| Formula | Space group | measured | Functional | Computed band gap [eV] |
|---|---|---|---|---|
| zinc-blende magnesium telluride | - | band gap = 3.6 eV | GW (G0W0 from r2SCAN) | 4.18 |
| C21H16OS | #2 | - | HSE06 hybrid DFT | 3.48 |
| C13H8Br2INO | P-1 | - | HSE06 hybrid DFT | 2.79 |
| YTi2Pd9 | #123 | - | r2SCAN meta-GGA | 0.00 |
| Fr2PtP2 | #63 | - | HSE06 hybrid DFT | 1.53 |
| RbInBr6 | P1 | - | HSE06 hybrid DFT | 3.21 |
| K3MnNp2Te6 | #12 | - | r2SCAN+rVV10 | 0.00 |
| C16H11BrO2 | P-1 | - | HSE06 hybrid DFT | 3.53 |
| Li3U3VSe8 | R-3m | - | r2SCAN meta-GGA | 0.00 |
| Fe2CoPt4Cu | #99 | - | HSE06 hybrid DFT | 0.00 |
| C8H10O3 | #4 | - | HSE06 hybrid DFT | 3.43 |
| Mo2AsP | Imm2 | - | r2SCAN meta-GGA | 0.00 |